Computed values

Task: estimate the revPBE result for MoO2Se (P4/mmm) (at 10 GPa).
Answer: average volume per atom 17.4 Å³/atom

Task: estimate the r²SCAN+rVV10 result for Mg2SSe (P-4m2, no. 115) (biaxially strained by +2% in the (001) plane).
Answer: average volume per atom 24.3 Å³/atom

Q: What does PBE give for GaAlO3 (Cm, no. 8) (-1% [010] uniaxial strain)?
A: The average volume per atom is 10.3 Å³/atom.

Task: estimate the rev-vdW-DF2 result for AlB4N5 (Cm) (at 12 GPa).
Answer: average volume per atom 7.9 Å³/atom

Q: What does PET-OMAD-S (machine-learned potential) give for SnGe (Pmna) (+0.5% biaxial strain in the (001) plane)?
A: The average volume per atom is 28.4 Å³/atom.

Task: estimate the CHGNet 0.3.0 (machine-learned potential) result for LaBiAl2O6 (I-42m, no. 121).
Answer: average volume per atom 11.1 Å³/atom

Q: What does PBEsol give for Co2FeAl (P4/mmm, no. 123)?
A: The average volume per atom is 11.2 Å³/atom.

Q: What does SevenNet-l3i5 (machine-learned potential) give for Mn3SnC (Pm-3m)?
A: The average volume per atom is 11.8 Å³/atom.

Q: What does SevenNet-0 (machine-learned potential) give for Sr2NiTeO6 (P4/mbm, no. 127)?
A: The average volume per atom is 13.1 Å³/atom.
In the lab, Sr2NiTeO6 (C2/m) shows a volume of 12.33 Å³/atom (diffraction).

Q: What does PET-OMat-S (machine-learned potential) give for B1 LaSe (at p = 1.5 GPa)?
A: The average volume per atom is 27.8 Å³/atom.
Measurements on LaSe (Fm-3m) at ambient pressure find a volume of 27.60 Å³/atom (diffraction).

Q: What does PBE+U give for AgMn3NbO6 (R-3c, no. 167)?
A: The average volume per atom is 12.9 Å³/atom.

Q: What does CHGNet 0.3.0 (machine-learned potential) give for SnGeO4 (Cmmm, no. 65)?
A: The average volume per atom is 11.2 Å³/atom.

Task: estimate the PBE result for SnGe2Si2 (R3m, no. 160).
Answer: average volume per atom 24.7 Å³/atom

Task: estimate the PBE result for argutite (GeO2) (biaxially strained by +0.75% in the (001) plane).
Answer: average volume per atom 9.9 Å³/atom
In the lab, unstrained GeO2 (P42/mnm) shows a volume of 9.26 Å³/atom (diffraction).

Task: estimate the rev-vdW-DF2 result for SiC (R3m, no. 160).
Answer: average volume per atom 11.4 Å³/atom
Experimentally, SiC (P3m1) has a volume of 10.35 Å³/atom (diffraction).

Task: estimate the LDA result for Na4Mg2SeS3 (Fmm2).
Answer: average volume per atom 24.6 Å³/atom

Task: estimate the SevenNet-0 (machine-learned potential) result for Ba2TiNbO6 (P4/mmm, no. 123).
Answer: average volume per atom 13.8 Å³/atom

Q: What does PBE+D3(BJ) give for W2SSe3 (C2/m, no. 12) (biaxially strained by +1% in the (100) plane)?
A: The average volume per atom is 19.5 Å³/atom.

Task: estimate the MACE-MPA-0 (machine-learned potential) result for Al2AsSb (Pmn21, no. 31) (-1.5% [010] uniaxial strain).
Answer: average volume per atom 26.1 Å³/atom

Q: What does CHGNet 0.3.0 (machine-learned potential) give for GaAlP2 (P-4m2, no. 115)?
A: The average volume per atom is 20.9 Å³/atom.

Q: What does MACE-MPA-0 (machine-learned potential) give for La2HfGeO7 (Cm, no. 8) (at p = 5 GPa)?
A: The average volume per atom is 13.2 Å³/atom.

Task: estimate the LDA result for Ge3N4 (I-43d, no. 220).
Answer: average volume per atom 11.2 Å³/atom

Task: estimate the PBE+D3(BJ) result for WSSe (P-3m1, no. 164) (biaxially strained by -2% in the (0001) plane).
Answer: average volume per atom 18.0 Å³/atom

Task: estimate the PBEsol result for SnMgO2 (P21/m, no. 11) (biaxially strained by -0.5% in the (001) plane).
Answer: average volume per atom 15.8 Å³/atom